Computed values

compound	space group	system	theory	remark	result	experimental value
V2MoSi2	P4/mbm	on the lattice of Ta2MoSi2	r²SCAN	-	single-crystal elastic constant C33 160.6 GPa; single-crystal elastic constant C44 84.76 GPa; Hill-averaged Poisson ratio 0.216; longitudinal acoustic velocity (polycrystalline average) 6.492 km/s; aggregate shear-wave velocity V_S 3.906 km/s; Debye temperature from elastic constants 519.4 K	-
rhombohedral Mg-Ir-Ga compound Mg2Ir3Ga	#166	in the unit cell of Mg2Co3Ga	GGA-PBEsol	-	single-crystal elastic constant C33 432.8 GPa; single-crystal elastic constant C44 76.46 GPa; Hill-averaged Poisson ratio 0.403; longitudinal acoustic velocity (polycrystalline average) 5.741 km/s; aggregate shear-wave velocity V_S 2.311 km/s; Debye temperature from elastic constants 327.4 K	-
SrCu2SnSb2	P-3m1	-	GGA-PBEsol	-	single-crystal elastic constant C33 55.84 GPa; single-crystal elastic constant C44 28.68 GPa; Hill-averaged Poisson ratio 0.313; longitudinal acoustic velocity (polycrystalline average) 3.654 km/s; aggregate shear-wave velocity V_S 1.906 km/s; Debye temperature from elastic constants 220.4 K	-
tetragonal Ca-Ag-Bi compound CaAgBi2	#129	-	LDA	-	single-crystal elastic constant C33 78.06 GPa; single-crystal elastic constant C44 16.77 GPa; Hill-averaged Poisson ratio 0.334; longitudinal acoustic velocity (polycrystalline average) 3.056 km/s; aggregate shear-wave velocity V_S 1.526 km/s; Debye temperature from elastic constants 173.2 K	-
tetragonal CO2	#136	-	LDA	-	single-crystal elastic constant C33 31.93 GPa; single-crystal elastic constant C44 14.40 GPa; Hill-averaged Poisson ratio 0.289	CO2 (Pa-3): Poisson's ratio = 0.26 (80 K)
θ-Al2Cu	I4/mcm	-	r²SCAN	-	single-crystal elastic constant C33 203.6 GPa; single-crystal elastic constant C44 29.39 GPa; Hill-averaged Poisson ratio 0.330; longitudinal acoustic velocity (polycrystalline average) 6.178 km/s; aggregate shear-wave velocity V_S 3.114 km/s; Debye temperature from elastic constants 427.4 K	Poisson's ratio = 0.34 (4.2 K, ultrasonic pulse-echo), Debye temperature = 402 K (single crystal, from elastic constants, pulse-echo-overlap elastic constants at 4.2 K)
tetragonal Mg2Cd3S5 (magnesium cadmium sulfide)	#119	in the unit cell of Mg2Cd3Se5	r²SCAN	-	single-crystal elastic constant C33 48.32 GPa; single-crystal elastic constant C44 27.04 GPa; Hill-averaged Poisson ratio 0.237; longitudinal acoustic velocity (polycrystalline average) 4.248 km/s; aggregate shear-wave velocity V_S 2.493 km/s; Debye temperature from elastic constants 271.6 K	-
rhombohedral LuNi2TaO6 (lutetium nickel tantalum oxide)	#146	-	CAM-B3LYP	-	single-crystal elastic constant C33 269.0 GPa; single-crystal elastic constant C44 89.06 GPa; highest spin moment of any atom 1.726 Bohr magnetons; Hill-averaged Poisson ratio 0.302; longitudinal acoustic velocity (polycrystalline average) 5.936 km/s; aggregate shear-wave velocity V_S 3.159 km/s	-
tetragonal CoGe2 (cobalt germanide)	#140	-	GGA-PBEsol	-	single-crystal elastic constant C33 283.5 GPa; single-crystal elastic constant C44 53.14 GPa; Hill-averaged Poisson ratio 0.282; longitudinal acoustic velocity (polycrystalline average) 5.581 km/s; aggregate shear-wave velocity V_S 3.076 km/s; Debye temperature from elastic constants 428.2 K	-
YScCO	R-3m	-	GGA-PBEsol	-	single-crystal elastic constant C33 249.7 GPa; single-crystal elastic constant C44 61.66 GPa; Hill-averaged Poisson ratio 0.284; longitudinal acoustic velocity (polycrystalline average) 7.309 km/s; aggregate shear-wave velocity V_S 4.015 km/s; Debye temperature from elastic constants 538.7 K	-
MoWB	P4/mbm	-	HSE	-	single-crystal elastic constant C33 558.9 GPa; single-crystal elastic constant C44 170.8 GPa; Hill-averaged Poisson ratio 0.281; longitudinal acoustic velocity (polycrystalline average) 6.553 km/s; aggregate shear-wave velocity V_S 3.618 km/s; Debye temperature from elastic constants 523.1 K	-
tetragonal K2SrCdSb2 (potassium strontium cadmium antimonide)	#115	-	GGA-PBEsol	-	single-crystal elastic constant C33 34.59 GPa; single-crystal elastic constant C44 8.01 GPa; Hill-averaged Poisson ratio 0.275; longitudinal acoustic velocity (polycrystalline average) 2.993 km/s; aggregate shear-wave velocity V_S 1.667 km/s; Debye temperature from elastic constants 167.9 K	-
TlRbLi2Te2	P4mm	on the lattice of CsRbLi2Te2	GGA-PBEsol	-	single-crystal elastic constant C33 13.30 GPa; single-crystal elastic constant C44 2.15 GPa; Hill-averaged Poisson ratio 0.265	-
rhombohedral LuPo	#166	-	GGA-PBEsol	-	single-crystal elastic constant C33 69.81 GPa; single-crystal elastic constant C44 41.30 GPa; largest normal-mode wavenumber at the simulation cell's Brillouin-zone center 127.8 cm⁻¹; Hill-averaged Poisson ratio 0.311; longitudinal acoustic velocity (polycrystalline average) 2.856 km/s; aggregate shear-wave velocity V_S 1.496 km/s	-
tetragonal Y-Co-In compound Y2CoIn8	#123	in the unit cell of Sc2CoIn8	r²SCAN	-	single-crystal elastic constant C33 154.6 GPa; single-crystal elastic constant C44 43.09 GPa; Hill-averaged Poisson ratio 0.287; longitudinal acoustic velocity (polycrystalline average) 4.340 km/s; aggregate shear-wave velocity V_S 2.373 km/s; Debye temperature from elastic constants 283.1 K	-
tetragonal V-Pd-Pt compound V3Pd2Pt	#123	-	HSE	doubtful	single-crystal elastic constant C33 406.4 GPa	-
CsRbNiH4	I-4m2	-	GGA-PBEsol	-	single-crystal elastic constant C33 29.37 GPa; single-crystal elastic constant C44 5.98 GPa; Hill-averaged Poisson ratio 0.317; longitudinal acoustic velocity (polycrystalline average) 2.597 km/s; aggregate shear-wave velocity V_S 1.345 km/s; Debye temperature from elastic constants 163.1 K	-
rhombohedral LiNaGe2Cl6	#146	-	r²SCAN	-	single-crystal elastic constant C33 13.45 GPa; single-crystal elastic constant C44 5.51 GPa; Hill-averaged Poisson ratio 0.275; longitudinal acoustic velocity (polycrystalline average) 2.555 km/s; aggregate shear-wave velocity V_S 1.424 km/s; Debye temperature from elastic constants 156.7 K	-
scheelite-type MoBaO4	#88	-	GGA-PBEsol	-	single-crystal elastic constant C33 84.15 GPa; single-crystal elastic constant C44 27.80 GPa; Hill-averaged Poisson ratio 0.325; longitudinal acoustic velocity (polycrystalline average) 4.389 km/s; aggregate shear-wave velocity V_S 2.237 km/s; Debye temperature from elastic constants 294.1 K	Debye temperature = 295 K (calorimetric, relaxation calorimetry at very low temperatures)
trigonal Zr3TiAs4 (zirconium titanium arsenide)	#156	-	GGA-PBEsol	-	single-crystal elastic constant C33 216.0 GPa; single-crystal elastic constant C44 121.7 GPa; Hill-averaged Poisson ratio 0.265; longitudinal acoustic velocity (polycrystalline average) 5.777 km/s; aggregate shear-wave velocity V_S 3.265 km/s; Debye temperature from elastic constants 404.6 K	-
trigonal Cd4HgZnTe6 (cadmium mercury zinc telluride)	#156	-	GGA-PBEsol	-	single-crystal elastic constant C33 77.63 GPa; single-crystal elastic constant C44 12.52 GPa; Hill-averaged Poisson ratio 0.344; longitudinal acoustic velocity (polycrystalline average) 3.178 km/s; aggregate shear-wave velocity V_S 1.551 km/s; Debye temperature from elastic constants 161.8 K	-
trigonal B2Al2NP3	#156	-	GGA-PBEsol	-	single-crystal elastic constant C33 344.1 GPa; single-crystal elastic constant C44 52.93 GPa; Hill-averaged Poisson ratio 0.259; Vickers hardness predicted by an empirical model 10.70 GPa; longitudinal acoustic velocity (polycrystalline average) 8.751 km/s; aggregate shear-wave velocity V_S 4.989 km/s	-
tetragonal Sr2TaO4 (strontium tantalum oxide)	#139	-	GGA-PBEsol	-	single-crystal elastic constant C33 247.0 GPa; single-crystal elastic constant C44 50.63 GPa; Hill-averaged Poisson ratio 0.311; longitudinal acoustic velocity (polycrystalline average) 5.714 km/s; aggregate shear-wave velocity V_S 2.990 km/s; Debye temperature from elastic constants 409.2 K	-
hexagonal PbZr4C2Se	#187	-	r²SCAN	-	single-crystal elastic constant C33 253.7 GPa; single-crystal elastic constant C44 91.35 GPa; Hill-averaged Poisson ratio 0.233; longitudinal acoustic velocity (polycrystalline average) 5.683 km/s; aggregate shear-wave velocity V_S 3.352 km/s; Debye temperature from elastic constants 425.1 K	-